Calculated properties

## LiHfIrGe [F-43m], +4.5% shear strain between [001] and [110]
DFT-r2SCAN results
lowest zone-centre optic mode frequency (negative when imaginary): 147.5 cm⁻¹
average high-frequency dielectric constant: 15.62
isotropically averaged refractive index n(λ → ∞): 3.953

## CaZrPbO5 [P-1], +2.4% uniaxial strain along [100]
DFT-r2SCAN results
lowest zone-centre optic mode frequency (negative when imaginary): 55.96 cm⁻¹
average high-frequency dielectric constant: 4.775
isotropically averaged refractive index n(λ → ∞): 2.185

## MgCdSi2P4 [I-4]
DFT (LDA) results
V/N: 20 Å³ per atom

## NiCo2Si2 [P3m1]
DFT-HSE06 results
elastic stiffness c33: 453.8 GPa
elastic stiffness c44: 72.13 GPa
polycrystalline Poisson's ratio ν (Hill average): 0.317
polycrystalline longitudinal sound velocity: 7.096 km s⁻¹
transverse acoustic velocity vT in polycrystalline form: 3.671 km s⁻¹
elastic Debye temperature θD: 543.3 K

## LuYTl2Te3S [Pm]
RS-DDH results
computed bandgap: 1.5 eV

## Hf2MoCu [P4/mmm]
TM results
V/N: 17 Å³ per atom

## ScIn3 [Fm-3m]
DFT-HSE06 results
V/N: 25 Å³ per atom
lab value: ScIn3 (Pm-3m): volume = 22.18 Å³/atom (diffraction)

## Ni3Cu2Ga [P2/m]
BEEF-vdW results
density of states N(E) averaged over approximately EF ± 0.4 eV: 0.749 states/eV per atom

## Zr4Ti2AgIn [Pm]
SevenNet-l3i5 (machine-learned potential) results
V/N: 21 Å³ per atom

## RbBr3 [P-1], on the lattice of KBr3
evGW0@r2SCAN results
computed minimum direct band gap: 4.447 eV

## Au2ZnSiS4 [Pmn21]
DFT-PBEsol results
V/N: 20 Å³ per atom

## MgScGa6 [P4/mmm]
DFT-PBEsol results
bulk modulus B0: 69 GPa

## Ti3AuZn2 [P4mm]
DFT-PBEsol results
lowest zone-centre optic mode frequency (negative when imaginary): 94.94 cm⁻¹
phonon-limited basal-plane resistivity at 300 K: 43.98 μΩ·cm
phonon-limited electrical resistivity ρc at 300 K: 722.9 μΩ·cm
EPC constant λ: 0.265
mean free path le of conduction electrons at 300 K: 3.804 nm

## PbCrF6 [R-3], on the lattice of CaCrF6
DFT-PBEsol results
remark: without LO-TO splitting
top zone-centre optical mode: 585 cm⁻¹

## B3 beryllium sulphide, +2% biaxial strain in the (110) plane
DFT-r2SCAN results
strain energy: 7.915 meV per atom
mean biaxial stress (tension positive): 4.272 GPa

## MnVCo6Ga4 [C2/m]
BLYP results
density of states N(E) averaged over approximately EF ± 0.4 eV: 0.633 states/eV per atom
spin polarisation near the Fermi level: 28.72 %
maximum local spin moment: 2.831 Bohr magnetons

## antiperovskite Mg3NSb, on the lattice of Mg3NBi
DFT-PBEsol results
computed minimum direct band gap: 0.952 eV
lab value: Mg3NSb (Pm-3m): smallest direct gap = 1.3 eV (film, 295 K, optical absorption onset)

## SrHOI [P63mc]
MACE-MPA-0 (machine-learned potential) results
elastic stiffness c44: 4.85 GPa
polycrystalline Poisson's ratio ν (Hill average): 0.362
polycrystalline longitudinal sound velocity: 3.383 km s⁻¹
transverse acoustic velocity vT in polycrystalline form: 1.574 km s⁻¹
elastic Debye temperature θD: 184.5 K

## SnHfO3 [R3m]
WC results
hole effective mass mh* harmonically averaged over directions: 0.851 m_0

## NbWGeC3 [P3m1]
r2SCAN+rVV10 results
density of states N(E) averaged over approximately EF ± 0.2 eV: 0.393 states/eV per atom

## CaFeOTe [P21/m]
PBE0 results
maximum local spin moment: 3.531 Bohr magnetons

## Mg3HfZr5N3 [Cm]
DFT-HSE06 results
formation enthalpy: -0.9 eV atom⁻¹

## TaAlCu4 [F-43m]
EAM (force field) results
V/N: 14 Å³ per atom

## Hf3Fe2CoPt6 [C2/m]
MACE-MPA-0 (machine-learned potential) results
formation enthalpy: -0.8 eV atom⁻¹

## stannite copper manganese tin sulfide [I-42m], +1.5% biaxial strain in the (110) plane
DFT-HSE06 results
total magnetic moment per atom: 0.6 μB per atom
lab value: unstrained Cu2MnSnS4 (I-42m): saturation moment per atom = 0.5875 μB (in a saturating field, 1.4 K, vibrating-sample magnetometry)

## ScRh3 [Pm-3m]
DFT-HSE06 results
V/N: 15 Å³ per atom
lab value: volume = 14.93 Å³/atom (diffraction)

## Li3Sb [Fm-3m], +2% biaxial strain in the (001) plane
r2SCAN+D3(BJ) results
computed minimum direct band gap: 2.892 eV
lab value: Li3Sb (Fm-3m): smallest direct gap = 3.1 eV (film, optical)

## ZrCoZn [Imma]
DFT-PBEsol results
lowest zone-centre optic mode frequency (negative when imaginary): 32.07 cm⁻¹

## GaAl3N3P [Cm], -3% biaxial strain in the (010) plane
DFT-PBEsol results
lowest zone-centre optic mode frequency (negative when imaginary): 132.8 cm⁻¹

## Sc3Si [P63/mmc]
DFT-r2SCAN results
formation enthalpy: -0.4 eV atom⁻¹

## Gd3As2Bi [P-3m1]
rMS-RPBEl results
density of states N(E) averaged over approximately EF ± 0.2 eV: 0.227 states/eV per atom
spin polarisation near the Fermi level: 14.69 %
maximum local spin moment: 6.861 Bohr magnetons

## Cs2Ac2SeS3 [Pm]
DFT-PBEsol results
V/N: 35 Å³ per atom